| Compound | Symmetry | System | expt. | Theory | Remark | Result |
|---|---|---|---|---|---|---|
| Fe2PtNi | Pmmm | - | - | PBE | - | average DOS within approximately ±0.2 eV of the Fermi level 0.644 states/eV per atom; spin polarisation in the vicinity of the Fermi level -48.71 %; maximum atom-resolved spin moment 2.764 μB |
| TaSe2 | - | two-dimensional (2D) nanosheet | - | LDA | - | average DOS within approximately ±0.2 eV of the Fermi level 0.809 states/eV per atom; mean in-plane stiffness (2D Young's modulus) 93.01 N/m |
| TiHfCN | R3m | +2.25% shear strain between [1-100] and [0001] | - | LDA | - | average DOS within approximately ±0.2 eV of the Fermi level 0.300 states/eV per atom; average band velocity magnitude at E_F 6.588 10⁵ m/s |
| Lu | P63/mmc | +2% biaxial strain in the (0001) plane | - | r²SCAN | - | average DOS within approximately ±0.2 eV of the Fermi level 1.671 states/eV per atom; average band velocity magnitude at E_F 3.021 10⁵ m/s; energy difference ΔE with respect to the unstrained lattice 6.309 meV atom⁻¹; direction-averaged in-plane stress σ_ip (positive for tension) 2.105 GPa |
| Ni4GeSi3 | R3 | -1% biaxial strain in the (0001) plane | - | PBE | - | average DOS within approximately ±0.2 eV of the Fermi level 0.378 states/eV per atom; energy difference ΔE with respect to the unstrained lattice 1.919 meV atom⁻¹; direction-averaged in-plane stress σ_ip (positive for tension) -2.537 GPa |
| HfZrC2 | R-3m | +3% biaxial strain in the (0001) plane, other dimensions held | - | r²SCAN | - | average DOS within approximately ±0.2 eV of the Fermi level 0.129 states/eV per atom |
| double perovskite Ba2FeMoO6 | Fm-3m | at 4.5 GPa | Ba2FeMoO6 (Fm-3m): ordered moment 4.1 μB (for Fe, give or take 0.1, at 10 K, by neutron diffraction, on a powder) | PBE | - | average DOS within approximately ±0.2 eV of the Fermi level 0.193 states/eV per atom; spin polarisation in the vicinity of the Fermi level -100 %; maximum atom-resolved spin moment 3.707 μB |
| Co4Ag | C2 | - | - | PBEsol | - | average DOS within approximately ±0.2 eV of the Fermi level 1.022 states/eV per atom; spin polarisation in the vicinity of the Fermi level -68.49 %; maximum atom-resolved spin moment 1.683 μB |
| Sr2ZrRuO6 | I4/m | -1% uniaxial strain along [001] | - | PBE | - | average DOS within approximately ±0.2 eV of the Fermi level 0.270 states/eV per atom; spin polarisation in the vicinity of the Fermi level -98.39 %; maximum atom-resolved spin moment 1.408 μB; energy difference ΔE with respect to the unstrained lattice 1.220 meV atom⁻¹; tension-positive uniaxial stress -2.924 GPa |
| westerveldite (FeAs) | - | +1.2% biaxial strain in the (010) plane | - | PBE | doubtful | average DOS within approximately ±0.2 eV of the Fermi level 0.245 states/eV per atom |
| PtNiAl2 | P21 | +1.6% biaxial strain in the (010) plane | - | PBEsol | doubtful | average DOS within approximately ±0.2 eV of the Fermi level 0.227 states/eV per atom |
| W7Mo | P-4m2 | -0.8% uniaxial strain along [001] | - | PBE | - | average DOS within approximately ±0.2 eV of the Fermi level 0.334 states/eV per atom; energy difference ΔE with respect to the unstrained lattice 1.842 meV atom⁻¹; tension-positive uniaxial stress -4.325 GPa |
| InAlPSb | Pmm2 | at 0.5 GPa | - | PBE | - | average DOS within approximately ±0.2 eV of the Fermi level 0.364 states/eV per atom; average band velocity magnitude at E_F 9.436 10⁵ m/s |
| Mn3Ru3AsP2 | P-6 | - | - | WC | - | average DOS within approximately ±0.2 eV of the Fermi level 0.548 states/eV per atom; spin polarisation in the vicinity of the Fermi level -11.07 %; maximum atom-resolved spin moment 3.398 μB |
| SrAg4Bi2 | R-3m | - | - | revPBE | - | average DOS within approximately ±0.2 eV of the Fermi level 0.154 states/eV per atom |
| 2H-Au | - | - | - | LDA | doubtful | average DOS within approximately ±0.2 eV of the Fermi level 0.318 states/eV per atom |
| β′-TaRu | - | - | - | LDA | - | average DOS within approximately ±0.2 eV of the Fermi level 0.971 states/eV per atom; average band velocity magnitude at E_F 5.157 10⁵ m/s |
| CrFeBAs | Pmn21 | - | - | r²SCAN | - | average DOS within approximately ±0.2 eV of the Fermi level 0.534 states/eV per atom; spin polarisation in the vicinity of the Fermi level -8.03 %; maximum atom-resolved spin moment 2.178 μB |
| WReS3Se | P3m1 | - | - | PBE+D3(BJ) | - | average DOS within approximately ±0.2 eV of the Fermi level 0.461 states/eV per atom; spin polarisation in the vicinity of the Fermi level 19.07 %; maximum atom-resolved spin moment 0.473 μB |
| PtPdSi2 | Pmn21 | - | - | PBE | - | average DOS within approximately ±0.2 eV of the Fermi level 0.241 states/eV per atom |
| CdZnSi | P-6m2 | at 4 GPa | - | PBE | - | average DOS within approximately ±0.2 eV of the Fermi level 0.363 states/eV per atom |
| Pt5PdGe2Si | Amm2 | - | - | rev-vdW-DF2 | - | average DOS within approximately ±0.2 eV of the Fermi level 0.221 states/eV per atom |
| NbW | R-3m | - | - | r²SCAN | - | average DOS within approximately ±0.2 eV of the Fermi level 0.863 states/eV per atom |
| Na2ReMoO6 | R-3 | - | - | PBEsol | - | average DOS within approximately ±0.2 eV of the Fermi level 0.271 states/eV per atom |
| Ti3PtSi4 | Pm | - | - | LDA | - | average DOS within approximately ±0.2 eV of the Fermi level 0.642 states/eV per atom |
| Cu2TeSe | P-6m2 | -2% biaxial strain in the (0001) plane | - | RPBE+D3 | - | average DOS within approximately ±0.2 eV of the Fermi level 0.603 states/eV per atom; energy difference ΔE with respect to the unstrained lattice 2.555 meV atom⁻¹; direction-averaged in-plane stress σ_ip (positive for tension) -0.839 GPa |
| ThFe2 | Fd-3m | no spin | - | PBEsol | - | average DOS within approximately ±0.2 eV of the Fermi level 1.898 states/eV per atom; E − E_FM (reference started ferromagnetic) 110.5 meV per Fe atom |
| Al2GaPAs2 | Immm | at 2 GPa | - | BLYP | - | average DOS within approximately ±0.2 eV of the Fermi level 0.388 states/eV per atom |
| W4CoNi | R-3m | at 9 GPa | - | r²SCAN | - | average DOS within approximately ±0.2 eV of the Fermi level 0.799 states/eV per atom; spin polarisation in the vicinity of the Fermi level 2.94 %; maximum atom-resolved spin moment 1.175 μB |
| B1 TiO | - | - | - | rSCAN | - | average DOS within approximately ±0.2 eV of the Fermi level 0.619 states/eV per atom |
| NiW | Pmm2 | -1.5% biaxial strain in the (001) plane | - | LDA | - | average DOS within approximately ±0.2 eV of the Fermi level 0.906 states/eV per atom |
| PdNiGe2 | Pmc21 | - | - | PBEsol | - | average DOS within approximately ±0.2 eV of the Fermi level 0.302 states/eV per atom |